Computed values

Ir2AlO6 in Pbcn, no. 60 was studied in r²SCAN, where its maximum local moment m_max equals 0.33 μB, its μ_0M_s equals 0.11 T, its modulus of the electron spin polarization P(EF) equals 19 % and its ferromagnetic stabilization energy relative to the lowest competing magnetic order equals 5 meV per magnetic atom. Within r²SCAN, orthorhombic TcSrO3 is found to have a maximum local moment m_max of 1.49 μB, a μ_0M_s of 0.00 T and a ferromagnetic stabilization energy relative to the lowest competing magnetic order of -349 meV per magnetic atom. Measurements on it find an ordered moment of 1.9 μB (perovskite, powder, for Tc, earlier experiment).